BaGeO6Os (space group P312, trigonal), [1-100]–[11-20] shear strain: +1.2%; PET-MAD-S 1.6 (machine-learned potential); E_strain 0.235 meV per atom; shear stress τ 0.432 GPa
Ga2MgN4Si (space group Pmm2, orthorhombic); PET-OMAD-S (machine-learned potential); average volume per atom 11 Å³ per atom
ClGaS (space group R3m, rhombohedral); HSE06+D3; average volume per atom 24 Å³ per atom
CMo2N3Zr2 (space group Imm2, orthorhombic); SevenNet-l3i5 (machine-learned potential); average volume per atom 12 Å³ per atom
ClLiO2 (space group Cmcm, orthorhombic); SevenNet-0 (machine-learned potential) (remark: doubtful: it relaxed to a cell whose proportions differ from the given one's by over 8%); formation energy per atom -0.7 eV/atom
PbTi3O7 (space group P21/m), -3% uniaxial strain along [100]; HSEsol; computed band gap 3.2 eV
Mn4P3 (space group C2/m, monoclinic); DFT-PBEsol; average volume per atom 11 Å³ per atom
Al2Ca2Li5 (space group P4/mmm, tetragonal); DFT (LDA); average volume per atom 21 Å³ per atom
inverse Heusler CoFe2Ge, (110) biaxial strain, ε = -1%; MACE-MPA-0 (machine-learned potential); E_strain 2.872 meV per atom; mean biaxial stress (tension positive) -3.971 GPa
LaPdPb (space group P-6m2); DFT-PBEsol (remark: without LO-TO splitting); top zone-centre optical mode 150 1/cm
Ti2RuGe2 (space group P4/mbm); r2SCAN+SOC; formation energy per atom -0.6 eV/atom
Al3HfPd4 (space group R-3m, rhombohedral), (0001) biaxial strain, ε = -2%; PET-OMAD-S (machine-learned potential); average volume per atom 15 Å³ per atom
Fe9Mo3Co2 (space group Amm2); EAM (force field); average volume per atom 12 Å³ per atom
InLuSr2Te4 (space group P2/m, monoclinic); DFT-PBEsol; bulk modulus 36 GPa
C15 Co2Zr (space group Fd-3m, cubic); hybrid DFT (HSE06) (remark: doubtful: it includes the strain energy of another functional's geometry); formation energy per atom 0.2 eV/atom; vs experiment: formation enthalpy -107 kJ/mol, or -0.371 eV/atom (298 K, direct synthesis calorimetry)
LiMg2Ni (space group Fm-3m, cubic); HSE12s; average volume per atom 16 Å³ per atom
Cd7STe6 (space group I-4m2), on the lattice of Hg7STe6; PBEsol+D3; directionally averaged hole effective mass (harmonic mean) 0.148 m_0
Sn4CGe3 (space group P3m1); PET-OMat-S (machine-learned potential); average volume per atom 26 Å³ per atom
WTi5ZrN7 (space group R3m); DFT-PBEsol; electronic density of states near the Fermi level (within about 0.4 eV) 0.421 states/eV per atom
AgCoCu3 (space group R3m, rhombohedral), (0001) biaxial strain, ε = -2%; DFT-PBEsol; electronic density of states near the Fermi level (within about 0.2 eV) 0.562 states/eV per atom; near-E_F spin polarization -44.80 %; largest atomic spin magnetic moment 1.532 Bohr magnetons; E_strain 11.31 meV per atom; mean biaxial stress (tension positive) -7.426 GPa
RhV7 (space group I4/mmm, tetragonal); MACE-MPA-0 (machine-learned potential); average volume per atom 13 Å³ per atom
Co2La2Mg (space group Cmmm, orthorhombic), FM; DFT-PBEsol; formation energy per atom -0.1 eV/atom
CoGeLa (space group P4/nmm, tetragonal); DFT (r2SCAN) (remark: doubtful: it relaxed to a cell whose proportions differ from the given one's by over 8%); electronic density of states near the Fermi level (within about 0.2 eV) 0.610 states/eV per atom; near-E_F spin polarization -28.55 %; largest atomic spin magnetic moment 1.466 Bohr magnetons; orbital moment of the most magnetic element 0.065 Bohr magnetons
CuClI (space group P1), P1 order with 50% unlike pairs; DFT (LDA); electronic density of states near the Fermi level (within about 0.4 eV) 0.563 states/eV per atom
Rb2CoF4 (space group I4/mmm), +1% uniaxial strain along [110]; PET-OMat-S (machine-learned potential); E_strain 0.322 meV per atom; applied uniaxial stress (σ > 0 for tension) 0.582 GPa
Co2NiSi5Ti (space group P3m1, trigonal), uniaxial [11-20] strain of -0.8%; DFT-PBEsol; electronic density of states near the Fermi level (within about 0.2 eV) 0.439 states/eV per atom; E_strain 0.492 meV per atom; applied uniaxial stress (σ > 0 for tension) -1.526 GPa
Be4HgTe5 (space group I-4m2, tetragonal); DFT-PBEsol; transverse acoustic velocity v_T in polycrystalline form 2.303 km/s; Debye temperature (elastic) 263.1 K
ZnV2O6 (space group C2), -2% uniaxial strain along [100]; DFT-PBEsol (remark: doubtful); cell length a 9.612 Å; unit cell dimension b 3.588 Å; c lattice constant 6.728 Å; shortest center-to-vertex distance in the Zn coordination polyhedron 1.909 Å; first-shell Zn bond distance (max.) 2.026 Å; average transverse strain -0.716 %
N5NbTa3 (space group Cm, monoclinic); MACE-MPA-0 (machine-learned potential); formation energy per atom -1.1 eV/atom
Pb6S2SeTe3 (space group Pmmm, orthorhombic), (001) biaxial strain, ε = -0.75%; DFT-PBEsol; E_strain 1.033 meV per atom; mean biaxial stress (tension positive) -0.738 GPa
CuNi2Se6 (space group C2/m, monoclinic); mBEEF (remark: doubtful: it includes the strain energy of another functional's geometry); formation energy per atom -0.1 eV/atom
Ba2ScBiO6 (space group P4/mmm), P4/mmm order with 33% unlike pairs; DFT (r2SCAN); average volume per atom 15 Å³ per atom